Simulation summary

When PbB4O7 (Pmn21) is measured, a = 10.86, b = 4.463, c = 4.251 Å (293 K, diffraction, on the paper's own axes). PbB4O7 (Pmn21, orthorhombic) was studied in PBEsol, where its lattice constant a equals 10.848 Å, its lattice constant b equals 4.454 Å and its lattice constant c equals 4.243 Å. Ti3GeC2 (P63/mmc, hexagonal) was studied in PBE+D3, where its volume equals 12.0 Å³ per atom. cubic Laves phase CaAl2 was studied in r2SCAN+rVV10, where its elastic constant C33 equals 125 GPa, its elastic constant C44 equals 45.5 GPa and its elastic constant C66 equals 45.5 GPa. When YAlO3 (Pnma) is measured, the bulk modulus is 200.4 GPa. YAP (YAlO3) was studied in revPBE, where its bulk modulus equals 181 GPa. Measurements on Hf2InC (P63/mmc) find a Debye temperature of 330 K (211 MAX phase, calorimetric). Hf2InC MAX phase (P63/mmc) was studied in HSE06+D3, where its Debye temperature equals 397 K. Within RPBE, C15 TaV2 (Fd-3m) is found to have a magnetic moment of 0.00 μB per atom. Experimentally, SiP (Cmc21) has a band gap of 1.71 eV. orthorhombic SiP (Cmc21, orthorhombic) was studied in HSE06, where its theoretical least direct gap equals 2.47 eV. Within SCAN, Be2C (Fm-3m) is found to have a bulk modulus of 211 GPa.